Calculated properties

We ran revPBE on AsNb in Fm$\bar{3}$m and found that its density of states within about 0.2 eV of the Fermi level is 0.929 states/eV per atom and its mean Fermi velocity is 5.203 10⁵ m/s. We ran r2SCAN on BaF$_{10}$MnSr$_{2}$ in Cmcm and found that its net moment is 0.21 μB/atom. We ran LDA on Ge$_{2}$N$_{4}$Si in P2$_{1}$/m ((001) plane strained biaxially by +1.5%, remaining dimensions unchanged) and found that its calculated band gap is 2.59 eV. We ran HSE06 on Cu2SiO4 in I-42m (remark: not the ground state) and found that its net moment is 0.29 μB/atom. When S$_{4}$SnTi in P2/m is calculated with rVV10, the density of states within about 0.4 eV of the Fermi level is 0.213 states/eV per atom. When GeS$_{4}$Sb$_{2}$ in R$\bar{3}$m is calculated with LDA (remark: doubtful: it includes the strain energy of another functional's geometry), the energy relative to the R3m structure is 185.4 meV/atom. We ran PBE on NRhRu$_{3}$ in Pm$\bar{3}$m and found that its bulk modulus is 281 GPa. When cubic MoNa$_{2}$O$_{4}$ (+2% isotropic strain within the (001) plane) is calculated with BLYP, the calculated band gap is 3.99 eV. As measured, unstrained MoNa2O4 (Fd-3m) has an optical gap of 4.57 eV (absorption edge from [F(R)hv]^2 plot, UV-Vis diffuse reflectance). When 2H-CSi in P6$_{3}$mc (starting prototype: wurtzite) is calculated with RPBE (remark: doubtful: it includes the strain energy of another functional's geometry), the energy relative to the P63mc (form 1) structure is 3.89 meV/atom. We ran WC on rhombohedral LiNbO$_{3}$ in R3c (remark: doubtful) and found that its mean electron mass is 1.39 m_e. We ran rev-vdW-DF2 on MoNb$_{2}$Se$_{8}$W in Pmm2 (+0.5% isotropic strain within the (010) plane) and found that its volume is 21.3 Å³/atom. We ran PBE on Ge$_{2}$MgO$_{4}$Zn in Cm (remark: doubtful: it includes the strain energy of another functional's geometry) and found that its energy relative to the Pm order with 50% unlike pairs is -2.176 meV/atom. When Ruddlesden–Popper O$_{7}$Sr$_{3}$Ti$_{2}$ in I4/mmm (+2% isotropic strain within the (001) plane) is calculated with PBE, the volume is 13.6 Å³/atom. Measurements on unstrained O7Sr3Ti2 (I4/mmm) find a volume of 12.92 Å³/atom (diffraction). We ran rev-vdW-DF2 on Al$_{2}$CdO$_{6}$Sn in P$\bar{3}$m1 (remark: without LO-TO splitting) and found that its top optical phonon is 845 cm-1. We ran MACE-MPA-0 (machine-learned potential) on tetragonal CoLa$_{2}$O$_{4}$ in I4/mmm (-2% isotropic strain within the (110) plane) and found that its volume is 13.5 Å³/atom. In experiments on unstrained CoLa2O4 (Cmce), the volume is 13.50 Å³/atom (diffraction). We ran Stillinger-Weber (force field) on HgS in P6$_{3}$mc and found that its lowest optical phonon at the zone centre (negative if imaginary) is 38.07 cm⁻¹.